Within AM05, monoclinic Cr1 Ni2 Te4 (C2/m, monoclinic) is found to have a magnetic moment of 0.34 μB per atom.
Within r2SCAN, Fe3Ni4Si (I4/mmm) is found to have a magnetic moment of 1.33 μB per atom.
tetragonal Ge2 Ni2 U1 (I4/mmm, tetragonal) was studied in r2SCAN (remark: not the ground state), where its magnetic moment equals 0.66 μB per atom.
tetragonal Co2 Fe1 Ga4 (I4/mmm, tetragonal) (biaxially strained by +1.2% in the (001) plane) was studied in r2SCAN (remark: doubtful), where its magnetic moment equals 0.03 μB per atom.
Within r2SCAN, tetragonal Al1 Co2 Ga1 Hf2 Ir2 (P$\bar{4}$m2, tetragonal) is found to have a magnetic moment of 0.25 μB per atom.
Within HSE06, hexagonal LaCmBr$_3$Cl$_3$ (P$\bar{6}$, hexagonal) (uniaxially strained by -1.5% along [11$\bar{2}$0]) is found to have a magnetic moment of 0.88 μB per atom.
RuNi6Cu (P4/mmm) was studied in vdW-DF-cx, where its magnetic moment equals 0.13 μB per atom.
tetragonal Co1 Mo4 Ti5 (P4/mmm, tetragonal) was studied in r2SCAN, where its magnetic moment equals 0.01 μB per atom.
SrNi3O4 (Cmmm) (on the lattice of SrCu3O4) was studied in r2SCAN+rVV10, where its magnetic moment equals 0.25 μB per atom.
Fe2Co7 (P-31m) was studied in PBEsol, where its magnetic moment equals 1.80 μB per atom.
tetragonal Mn1 Ni2 Pt1 (P4/mmm, tetragonal) (keeping the MnPtPd$_2$ lattice) was studied in PBEsol+SOC, where its magnetic moment equals 1.29 μB per atom.
Within PBEsol, bcc Fe (uniaxially strained by -1.6% along [111]) is found to have a magnetic moment of 2.08 μB per atom. Measurements on unstrained Fe (bcc, Im-3m) find a saturation moment per atom of 2.2 μB.
Within r2SCAN+rVV10+SOC, monoclinic Cr1 Se4 Zr1 (P2/m, monoclinic) is found to have a magnetic moment of 0.40 μB per atom.
Within HSE06, orthorhombic Mg1 O4 V2 (Cmcm, orthorhombic) ((010)-layered antiferromagnetic order) is found to have a magnetic moment of 0.00 μB per atom.
orthorhombic Co5 Cu1 Ti6 (Cmmm, orthorhombic) (biaxially strained by -1% in the (100) plane) was studied in r2SCAN, where its magnetic moment equals 0.30 μB per atom.
Within LDA, Co2PtCu8 (C2/m) is found to have a magnetic moment of 0.28 μB per atom.
Within r2SCAN, monoclinic Al2 Co3 Ni1 Pt1 Ti3 (Cm, monoclinic) (-3.6% strain along [010], no Poisson relaxation) is found to have a magnetic moment of 0.36 μB per atom.
Within HSE06, hexagonal Mn1 N3 Sr3 (P6$_3$/m, hexagonal) (biaxially strained by +0.5% in the (0001) plane) is found to have a magnetic moment of 0.29 μB per atom.
NbCu3 (Pm-3m) was studied in PBEsol (remark: doubtful), where its magnetic moment equals 0.24 μB per atom.
Within LDA, VCrPt6 (P-6m2) is found to have a magnetic moment of 0.28 μB per atom.
Within TM, L12 Fe$_3$Ge is found to have a magnetic moment of 1.61 μB per atom. As measured, Fe3Ge (Pm-3m) has a saturation moment per atom of 1.65 μB (cubic).
Within r2SCAN, Mn3Fe7Co2Pd2 (P4mm) (remark: doubtful: the result may owe much to the strain of another method's geometry) is found to have a magnetic moment of 2.31 μB per atom.
Within v2-sregTM, CsMnVCl6 (P312) is found to have a magnetic moment of 0.78 μB per atom.
Within r2SCAN, tetragonal Fe3 Pd5 (P4/mmm, tetragonal) is found to have a magnetic moment of 1.39 μB per atom.
Within v2-sregTM, cubic K3 Mo1 O4 (I$\bar{4}$3m, cubic) is found to have a magnetic moment of 0.12 μB per atom.
Within PBEsol, tetragonal Mn5 Rh1 (P4/mmm, tetragonal) is found to have a magnetic moment of 1.26 μB per atom.
Within r2SCAN+rVV10, Ti2Ir2Co2ZnAl (P-4m2) is found to have a magnetic moment of 0.13 μB per atom.
Within TASK, V2MoS4Se2 (P-6m2) (on the lattice of W2MoS4Se2) is found to have a magnetic moment of 0.22 μB per atom.
FeRhPdGa (F-43m) was studied in PBEsol, where its magnetic moment equals 0.85 μB per atom.
tetragonal Cr2 Cu1 Ni1 (P4/mmm, tetragonal) was studied in SCAN+rVV10, where its magnetic moment equals 0.00 μB per atom.
orthorhombic Co1 Fe2 Pt3 (Cmmm, orthorhombic) (P = 5 GPa) was studied in PBEsol, where its magnetic moment equals 1.45 μB per atom.
Within BEEF-vdW, monoclinic Fe1 Ni6 Pd2 (C2/m, monoclinic) is found to have a magnetic moment of 0.82 μB per atom.